First-principles data

- Ca2MgBiSb (Cmc21): r2SCAN meta-GGA powder d 18.0 pm/V, largest d with pump and harmonic polarised alike 27.4 pm/V, Miller ratio 0.022 pm/V
- double perovskite NbLuCa₂O₆, electrons: HSE06 with spin–orbit coupling highest power factor over relaxation time (300 K) 20 ×10¹⁰ W/(m K² s), highest power factor over relaxation time (600 K) 43 ×10¹⁰ W/(m K² s), highest power factor over relaxation time (900 K) 56 ×10¹⁰ W/(m K² s)
- SrAg2O4 (I41/a): r2SCAN meta-GGA strongest infrared line 591 cm-1, strongest infrared line's intensity 1142 km/mol, total infrared intensity 3032 km/mol, highest polar longitudinal frequency 646 cm-1
- Ta3B4 (Immm), at 600 K: r2SCAN meta-GGA cubic forces at classical thermal displacements percent of harmonic 15, four phonon percent of heat carrying phonons scattering 5, tunnelling percent of conductivity 1
- Sc3S2 (R-3m): r2SCAN meta-GGA vibrational free energy (50 K) 41 meV/atom, vibrational free energy (100 K) 39 meV/atom, vibrational free energy (200 K) 26 meV/atom, vibrational free energy (298 K) 4 meV/atom, vibrational free energy (600 K) -108 meV/atom, vibrational free energy (1000 K) -314 meV/atom
- Pt₂PdMg₃Sc₃ (P-62m, No. 189): PBEsol with spin–orbit coupling phonon-limited resistivity at 300 K 120.0 μΩ cm
- V₄SiSe₄S₄ (F-43m, No. 216): r2SCAN meta-GGA magnetic moment 0.00 μB per atom
- Co(IO3)2 (P21): r2SCAN and HSE06 (remark: signs depend on the cell's orientation) piezoelectric stress coefficient (e14) -0.14 C/m², piezoelectric stress coefficient (e16) -0.71 C/m², piezoelectric stress coefficient (e21) -0.80 C/m², piezoelectric stress coefficient (e22) -1.09 C/m², piezoelectric stress coefficient (e23) -0.89 C/m², piezoelectric stress coefficient (e25) -0.05 C/m²
- AuRhO2 (P63/mmc): r2SCAN meta-GGA mean phonon frequency (Au) 101 cm-1, mean phonon frequency (Rh) 262 cm-1, mean phonon frequency (O) 525 cm-1
- Mo3Te2Se4 (P3m1): r2SCAN+rVV10 theoretical least direct gap with spin-orbit coupling 0.55 eV
- monoclinic Dy₂O₃ (C2/m, No. 12): r2SCAN meta-GGA (remark: without LO-TO splitting) highest zone-center phonon 622 cm⁻¹; vs measured: Dy2O3 (Ia-3): highest zone-centre phonon = 589 cm⁻¹ (powder, Raman)
- KBiSe2 (R-3m), electrons: r2SCAN with spin–orbit coupling (remark: The undoped crystal's own electrons and holes change the coefficient by 10 μV/K or more up to 10¹⁸ per cm³ at 900 K, and the second set's often at heavier doping and lower temperature too. Those values hang on the gap, and on giving electrons and holes the same relaxation time. r2SCAN usually makes a gap too narrow. HSE06 gives these bands a gap of 1.17 eV) Seebeck coefficient at 900 K (doping 1e+18 per cm³) -433 μV/K, Seebeck coefficient at 900 K (doping 1e+19 per cm³) -328 μV/K, Seebeck coefficient at 900 K (doping 1e+20 per cm³) -153 μV/K
- NaLiB2N2H10 (P-1): r2SCAN meta-GGA energy above hull 34 meV/atom, cohesive energy 3.43 eV/atom, density 1.07 g/cm³
- PdMgY (P-62m, No. 189): r2SCAN meta-GGA resistivity rise at 300 K 0.35 % per K, resistivity at 77 K 11 μΩ cm, resistivity of 8nm wire along best of three axes at 300 K 42 μΩ cm, current weighted mean free path at 300 K 4.1 nm, Drude lifetime at 300 K 7.7 fs, electronic thermal conductivity by Wiedemann Franz at 300 K 13 W/(m K)
- PtS₂ (R-3m, No. 166): r2SCAN with spin–orbit coupling (remark: The undoped crystal's own electrons and holes change the coefficient by 10 μV/K or more up to 10¹⁸ per cm³ at 900 K, and the second set's often at heavier doping and lower temperature too. Those values hang on the gap, and on giving electrons and holes the same relaxation time. r2SCAN usually makes a gap too narrow. HSE06 gives these bands a gap of 2.11 eV) undoped Seebeck coefficient (a, 900 K) -449 μV/K, undoped Seebeck coefficient (c, 900 K) -614 μV/K
- Co₂BaSi₂O₇ (C2/c, No. 15), at T = 600 K: r2SCAN+U frequency below which heat is carried (50%) 39 cm-1, frequency below which heat is carried (90%) 174 cm-1